First-principles data

Calculations on WPtPd [Imm2] with DFT-PBE yield an average DOS within approximately ±0.2 eV of the Fermi level of 0.559 states/eV per atom and a mean Fermi speed of 5.126 10⁵ m/s.
Calculations on trigonal As1 Cd1 I1 Zn1 [P3m1, #156] with DFT-HSE06 yield a calculated minimum direct energy gap of 0.990 eV.
Calculations on rhombohedral Bi1 Fe1 Mn1 O6 Sr1 [R3, #146] with PBE+U yield a maximum site-projected spin moment of 4.156 μ_B.
Calculations on monoclinic ordered Sn0.25Ge0.75Te [C2/m, #12] with r2SCAN+rVV10 yield a calculated band gap of 0.17 eV.
Calculations on hexagonal Hf1 Se2 Te2 W1 [P-6m2, #187] (on the lattice of WMoSe2Te2) with r2SCAN+D3(BJ) yield a mean nearest-neighbour distance of 2.697 Å and a ⟨d⟩ from the Hf site to its 6 NNs of 2.842 Å.
Calculations on cubic Cs2 F6 Fe1 Na1 [Fm-3m, #225] with AM05 yield a maximum site-projected spin moment of 3.885 μ_B.
With HSE06@PBE, we obtain for CdZn3O4 [P-4m2] a calculated minimum direct energy gap of 1.776 eV. When CdZn3O4 (alloy, P63mc) is measured, the band gap is 2.46 eV (film, near-band-edge luminescence).
Calculations on a sheet of LuNbN2Br2 with DFT-HSE06 (remark: doubtful) yield a conduction band minimum below the vacuum level of 5.82 eV.
With HSE06@PBE, we obtain for monoclinic ordered Sn0.1Si0.4Ge0.5 [Cm, #8] (-1% uniaxial strain along [001]) a calculated band gap of 0.88 eV.
With DFT-r2SCAN, we obtain for rhombohedral ordered Sn0.25Si0.75 [R-3m, #166] (on the lattice of GeSi3) an average DOS within approximately ±0.2 eV of the Fermi level of 0.398 states/eV per atom and a mean Fermi speed of 9.813 10⁵ m/s.
Calculations on tetragonal Ga1 In3 N6 Sc2 [P4mm, #99] (+2.4% uniaxial strain along [001]) with DFT-PBE yield a calculated band gap of 0.00 eV.
Calculations on orthorhombic ordered Ge0.375Si0.625 [Amm2, #38] with DFT-r2SCAN (remark: doubtful: it includes the strain energy of another functional's geometry) yield a ΔEf of 0.01 eV per atom.